Simulation summary

With r2SCAN0, we obtain for RbNaZrF6 (Pnma) a cell volume per atom of 17.8 A^3/atom.

Calculations on the barium strontium tantalum oxide Ba₂Sr₂Ta₂O₉ (No. 164) with r2SCANh yield a cell volume per atom of 15.2 A^3/atom.

Calculations on LiThFeH5 (C2221) with r2SCAN yield a cell volume per atom of 9.7 A^3/atom.

Calculations on CoO(OH)·H₂O (No. 8) with r2SCAN+rVV10 yield a cell volume per atom of 7.0 A^3/atom.

With r2SCAN+U, we obtain for manganese(II) metavanadate (MnV₂O₆) (No. 12) a cell volume per atom of 18.9 A^3/atom.

Calculations on KNiPO₄·3H₂O (No. 143) with r2SCAN+U+rVV10 yield a cell volume per atom of 8.6 A^3/atom.

With r2SCAN+U, we obtain for NiAs₂O₆ (No. 162) a cell volume per atom of 9.8 A^3/atom.

Calculations on Sn₆SiO₈ (No. 216) with r2SCAN yield a cell volume per atom of 18.5 A^3/atom. Experiment gives Sn6SiO8 (P63mc) a volume of 18.77 Å³/atom (diffraction).